Computed values

Formula  Symmetry  System  Theory  Remark  Result  measured
Zn3CdSSe2Te  P1  +1.6% uniaxial strain along [001], other dimensions held  r²SCAN  without LO-TO splitting  highest zone-center phonon frequency 279 cm-1  -
BaCaTi2O6  R3  -  DD-r²SCANH  -  calculated band gap 5.9 eV  -
KCaI2Br  P1  -  PBEsol  -  lowest optical phonon at the zone centre (negative if imaginary) 28.71 cm⁻¹; mean electronic relative permittivity 3.148; long-wavelength refractive index (mean over directions) 1.774  -
SrCl2 (strontium chloride)  P4_2/mnm  -  B3PW91  -  calculated band gap 7.0 eV  SrCl2 (Fm-3m): band gap 7.5 eV (Cl K and L2)